Simulation summary

MgHgSeS in P3m1 by r²SCAN+rVV10 => lattice contribution to the thermal conductivity at 300 K, maximized over direction (Boltzmann equation, r2SCAN functional) 2.36 W/mK
B3 beryllium telluride by evGW0 from r²SCAN => minimum vertical QP gap in eigenvalue-only self-consistent GW with fixed W (evGW0) 5.18 eV; vs expt.: smallest direct gap 4.1 eV (zinc blende, 300 K, optical reflection)
Ti3NbMn3 in P-6m2, (10-12) surface by r2SCAN => surface formation energy 2.10 J/m^2
LiMn(PO4)(OH) in P-1 by Boltzmann equation in r²SCAN (remark: without scattering by spins) => ratio of κL in the most conductive direction to that in the least conductive at 300 K (Boltzmann transport, r²SCAN) 1.53, lattice contribution to the thermal conductivity along the least conducting axis at 300 K, calculated by solving the BTE with the r²SCAN functional 4.35 W/mK, directionally averaged lattice contribution to the thermal conductivity at 300 K (DFT, r2SCAN) 5.36 W/mK
Ca2HfO4 in Pbam by r2SCAN => shear modulus 76 GPa, Young's modulus of elasticity 192 GPa
HoPt3 in Pm-3m by r2SCAN => volume 16.9 Å³ per atom; vs expt.: volume 16.78 Å³/atom (diffraction)
CdMg3O4 in Cm by r2SCAN => volume 12.9 Å³ per atom
Bi2In2Sr in P6_3/mmc by r²SCAN+rVV10 => shear modulus 20 GPa, Young's modulus of elasticity 51 GPa
HfTe5 in Cmcm by Meep, on r²SCAN => wire grid polarizer contrast ratio at 365 nm 22.0 dB, pass-axis transmittance of the wire grid at 365 nm 66 %
Fe8Al3 in R-3m, (0001) surface by r2SCAN => surface formation energy 1.92 J/m^2
chalcopyrite silver gallium sulfide by r²SCANh => static dielectric constant κ 8.5; vs expt.: static permittivity 8.37 (chalcopyrite)
beryllium oxide (BeO) in F-43m by DD-r²SCANH => calculated E_gap 10.79 eV; vs expt.: BeO (wurtzite, P63mc): band gap 10.6 eV